Computed values

Within r2SCAN+rVV10, ZnHgBa4As4 (space group I222) is found to have a density of 5.88 g/cm³, an energy above competing phases of 33 meV/atom and a cohesive energy of 3.46 eV/atom.

Within r2SCAN, cubic perovskite RbMgF3 (space group Pm-3m) is found to have a density of 4.14 g/cm³, an energy above competing phases of -17 meV/atom and a cohesive energy of 4.56 eV/atom.

Within PBEsol, BiPaO4 (space group I41/amd) is found to have a density of 10.37 g/cm³.

Within rev-vdW-DF2, MoTe3SeI (space group P-1) is found to have a density of 6.11 g/cm³ and an energy above competing phases of 29 meV/atom.

Within r2SCAN, HoZnCH (space group P4/nmm) is found to have a density of 8.72 g/cm³ and an energy above competing phases of 255 meV/atom.

Zn2CdO3 (space group Cmc21) was studied in r2SCAN, where its density equals 6.15 g/cm³, its energy above competing phases equals 25 meV/atom and its cohesive energy equals 3.57 eV/atom.

Within r2SCAN+rVV10, BiGaLi2 (space group Fm-3m) is found to have a density of 6.16 g/cm³, an energy above competing phases of 85 meV/atom, a cohesive energy of 2.55 eV/atom and a states at Fermi level of 0.00 per eV per atom.

Ir2ThGdH4 (space group Amm2) was studied in r2SCAN, where its density equals 12.35 g/cm³, its cohesive energy equals 4.93 eV/atom and its states at Fermi level equals 0.226 per eV per atom.

Within r2SCAN, Ca3CdTe4O12 (space group P-1) is found to have a density of 5.21 g/cm³ and a cohesive energy of 4.41 eV/atom.

Cd2P3Cl (space group C2/c) was studied in r2SCAN+rVV10, where its density equals 4.41 g/cm³, its energy above competing phases equals -8 meV/atom and its cohesive energy equals 2.93 eV/atom.

Within LDA, Sc2Ru6C (space group Fm-3m) is found to have a density of 9.78 g/cm³ and a states at Fermi level of 1.41 per eV per atom.

Within r2SCAN, Ir3Hf5Sc2 (space group P4/mbm) is found to have a density of 12.59 g/cm³, an energy above competing phases of 72 meV/atom, a cohesive energy of 6.82 eV/atom and a states at Fermi level of 0.65 per eV per atom.

Within r2SCAN, InHgMg4 (space group Pmmm) is found to have a density of 5.26 g/cm³, a cohesive energy of 1.74 eV/atom and a states at Fermi level of 0.325 per eV per atom.

When LiCl (Fm-3m) is measured, the density is 2.07 g/cm³ (theoretical density) and the cohesive energy is 3.59 eV per atom (with the zero-point energy taken out). lithium chloride (LiCl) (space group Pnma) was studied in r2SCAN, where its density equals 1.69 g/cm³, its energy above competing phases equals 14 meV/atom and its cohesive energy equals 3.49 eV/atom.

Within r2SCAN, double perovskite BiYBa2O6 (space group Fm-3m) is found to have a density of 6.97 g/cm³, an energy above competing phases of 7 meV/atom and a cohesive energy of 5.42 eV/atom.

In experiments on AgO (P21/c), the density is 7.483 g/cm³ (298 K). monoclinic silver monoxide was studied in r2SCAN, where its density equals 7.60 g/cm³, its energy above competing phases equals -36 meV/atom and its cohesive energy equals 3.01 eV/atom.